We ran LDA on Ba4CuAuSb2 (space group P4/mmm) (on the lattice of Ba4CuAuAs2) (remark: doubtful: the gap is so narrow that the bands may be inverted) and found that its direction-averaged hole mass mh (harmonic mean) is 0.114 m0.
We ran PBEsol on orthorhombic Co3GeNi3Si5 (space group Pmm2, No. 25) (-1.5% biaxial strain in the (001) plane) and found that its longest Ge bond length in the first coordination shell is 2.821 Å and its perpendicular strain ε⊥ along the (001) normal is 0.988 %.
We ran r2SCAN on orthorhombic Co4Si4Zr3 (space group Immm, No. 71) (-1.6% biaxial strain in the (001) plane) and found that its DOS within ~0.4 eV of EF is 0.627 states/eV per atom and its average in-plane normal stress (+ tensile, − compressive) is -6.576 GPa.
We ran PBEsol on TiMn2Fe5 (space group I4/mmm) (+3% biaxial strain in the (001) plane) (remark: doubtful: it relaxed to a cell whose proportions differ from the given one's by over 8%) and found that its theoretical E_gap is 0.0 eV.
We ran PBEsol on orthorhombic Co6NiTi5 (space group Immm, No. 71) (at 4.5 GPa) and found that its DOS within ~0.4 eV of EF is 0.789 states/eV per atom.
We ran r2SCAN on Y4HfZr3O14 (space group R-3m) (+1.5% biaxial strain in the (0001) plane) and found that its V/N is 13 Å³/atom.
We ran PET-OMat-S (machine-learned potential) on rhombohedral Ba3NiO4 (space group R-3c, No. 167) (-0.5% biaxial strain in the (0001) plane) and found that its V/N is 19 Å³/atom.
When tetragonal B2N5Sc3 (space group I-4m2, No. 119) is calculated with vdW-DF, the theoretical E_gap is 0.8 eV.
When monoclinic Co2Cu13 (space group C2/m, No. 12) is calculated with r2SCAN, the density ρ is 9.091 g/cc, the mean nearest-neighbor separation is 2.526 Å, the length of lattice vector a is 10.73 Å, the lattice constant b is 3.595 Å, the unit cell dimension c is 9.116 Å and the β (conventional cell) is 101.3 deg.
When hexagonal SSeSn (space group P63mc, No. 186) is calculated with rev-vdW-DF2, the theoretical E_gap is 0.5 eV. Measurements on SSeSn (alloy, P-3m1) find a band gap of 1.59 eV (nanostructure, diffuse reflectance).
We ran SevenNet-l3i5 (machine-learned potential) on tetragonal As2Ta3 (space group P4/m, No. 83) (remark: without LO-TO splitting) and found that its highest phonon wavenumber at q = 0 (without LO–TO splitting) is 256 cm^-1.
When triclinic Ag4GeS6Si (space group P1, No. 1) (+1% uniaxial strain along [100]) is calculated with PBEsol, the V/N is 21 Å³/atom.